Simulation summary

ordered W₀.₂₅Mo₀.₇₅S₂ (Pmm2, No. 25), +3% biaxial strain in the (010) plane, other dimensions held / rSCAN / calculated E_gap 0.5 eV
ordered Al₁.₅Ga₀.₅O₃ (R3̄, No. 148), R-3 order with 50% unlike pairs / rSCAN / calculated E_gap 5.7 eV [experiment: Al1.5Ga0.5O3 (alloy, R-3c): band gap 7.88 eV (film, XPS energy-loss onset)]
ZrW₅N₆ (P3̄1m, No. 162), +1% uniaxial strain along [1-100] / PBE / calculated E_gap 0.0 eV
GeHfO3 (Pm-3m), on the lattice of GeTiO3 / HSE06 / calculated E_gap 2.9 eV
BaSr₂Ti₃O₉ (P4/mmm, No. 123) / GLLB-SC / calculated E_gap 3.8 eV
ordered PdNi₃Ge₀.₅Si₃.₅ (Pm, No. 6) / r2SCAN / calculated E_gap 0.0 eV
In2GaAlN4 (P3m1), +1.6% biaxial strain in the (0001) plane, other dimensions held / PBEsol / calculated E_gap 0.4 eV
AlSb (F4̄3m, No. 216) / AM05 / calculated E_gap 1.3 eV [experiment: band gap 1.65 eV (zincblende)]
orthorhombic SrSnO3 (Pnma) / PBE / calculated E_gap 1.7 eV [experiment: band gap 4.1 eV]
ordered Ta₀.₂₅Nb₀.₇₅S₂ (R3m, No. 160) / PBE+D3(BJ) / calculated E_gap 0.0 eV
Au₃Ag₂In₂Sn₂ (Imm2, No. 44) / PBEsol / calculated E_gap 0.0 eV
K₂Hg₂BiSb (P6̄m2, No. 187), at 1 GPa / LAK / calculated E_gap 0.0 eV
ordered Sn₀.₂Ge₀.₁Si₀.₇ (Cm, No. 8) / HSE06@PBE / calculated E_gap 0.9 eV
Co7Ni (Pmm2), +1.5% biaxial strain in the (001) plane / r2SCAN / calculated E_gap 0.0 eV
Sr₂MoCrO₆ (P4/mmm, No. 123), +1% biaxial strain in the (001) plane / PBE (remark: not the ground state) / calculated E_gap 0.0 eV
BaPbZr₂O₆ (Pmm2, No. 25) / HSE06 / calculated E_gap 4.9 eV
Ga2AlAs3 (Cm) / HSE06@PBE / calculated E_gap 1.5 eV
Sn3GeO8 (Immm), +1.5% biaxial strain in the (100) plane / PBEsol+D3(BJ) / calculated E_gap 0.9 eV
Pb₂ScTaO₆ (Amm2, No. 38) / HSEsol / calculated E_gap 3.8 eV
SiGe (P63/mmc), at 2 GPa / GFN1-xTB (tight binding) / calculated E_gap 0.0 eV [experiment: Si0.5Ge0.5 (alloy, amorphous): optical gap 1.45 eV (film, hydrogenated a-Si,Ge:H, about 50 at.% Ge, glow discharge, Tauc plot)]
Mg₆AuAg (I4/mmm, No. 139) / PBEsol / calculated E_gap 0.0 eV
Ba₂Pd₇Hg₃O₁₄ (C2/m, No. 12), -1.2% uniaxial strain along [001] / PBE / calculated E_gap 0.0 eV
Co (Fm-3m), no spin / PW91 / calculated E_gap 0.0 eV [experiment: Co (A1, Fm-3m): band gap 0 eV (metallic, no gap)]
ReWS2Se2, sheet, on the lattice of NbWS2Se2 / r2SCAN / calculated E_gap 0.0 eV